Calculated properties

At the r2SCAN meta-GGA level, rhombohedral LiCaN in R3̄m, #166 shows a volume of 13.4 Å³ per atom.

At the r2SCAN+U level, rhombohedral BiCrO₃ in R3c, #161 shows a net magnetic moment of 0.00 μB per atom. Measurements on BiCrO3 (C2/c) find a saturation moment per atom of 0.01 μB (in a saturating field, approximate weak net moment of antiferromagnet, below 120 K).

According to r2SCAN meta-GGA, tetragonal CoMnS₂ in P4̄m2, #115 has a largest atomic moment of 4.07 μB, a magnetisation of 0.30 T and a lead of parallel spins over the best other order of -228.9 meV per magnetic atom.

At the HSE06 hybrid DFT level, ilmenite CdTiO₃ shows a calculated least direct gap of 4.79 eV. Measurements on CdTiO3 (R-3) find a band gap of 4.03 eV (film, 174.85 nm, UV-Vis transmission).

According to r2SCAN meta-GGA, D0a NbNi₃ has a density of 9.28 g/cm³, an energy above competing phases of -79 meV/atom, a cohesive energy of 5.38 eV/atom and a states at Fermi level of 0.63 per eV per atom.

According to r2SCAN meta-GGA, tetragonal Sr₂NiIrO₆ in I4/m, #87 has a largest atomic moment of 1.70 μB, a magnetisation of 0.00 T and a lead of parallel spins over the best other order of -9 meV per magnetic atom.

At the r2SCAN meta-GGA level, zircon-type NdVO₄ shows a formation energy of -3.25 eV per atom.

According to DFT (PBE), cubic NiZrF₆ in Fm3̄m, #225 has a largest atomic moment of 1.69 μB, a magnetisation of 0.00 T and a lead of parallel spins over the best other order of -7 meV per magnetic atom.

According to r2SCAN meta-GGA, monoclinic Rh₅Pt₃Ge₄ in Pm, #6 has a volume of 14.5 Å³ per atom.

At the DFT (PBEsol) level, AcBC2N2 in C2/c shows a net magnetic moment of 0.00 μB per atom.

At the r2SCAN meta-GGA level, hexagonal ScMn₈Ge₄ in P6/mmm, #191 shows a density of 6.75 g/cm³, an energy above competing phases of 144 meV/atom, a cohesive energy of 3.64 eV/atom and a states at Fermi level of 0.41 per eV per atom.

According to HSE06 hybrid DFT, BeAlAsTe in P3m1 has a calculated band gap of 2.47 eV.